Calculated properties

Within HSE06, orthorhombic As4 Pa1 Th1 Y1 in I2_12_12_1, No. 24 is found to have a calculated least direct gap of 0.31 eV and a calculated band gap with spin-orbit coupling of 0.06 eV.
orthorhombic Ba1 N2 Si1 in Cmce, No. 64 was studied in HSE06, where its calculated least direct gap equals 4.28 eV. When it is measured, the band gap is 4.1 eV (powder, diffuse reflectance).
Within HSE06, rhombohedral Ag1 S1 Sb1 Te1 in R3m, No. 160 is found to have a calculated least direct gap of 1.47 eV and a calculated band gap with spin-orbit coupling of 0.35 eV.
orthorhombic O7 P3 in Pnma, No. 62 was studied in HSE06, where its calculated least direct gap equals 6.67 eV.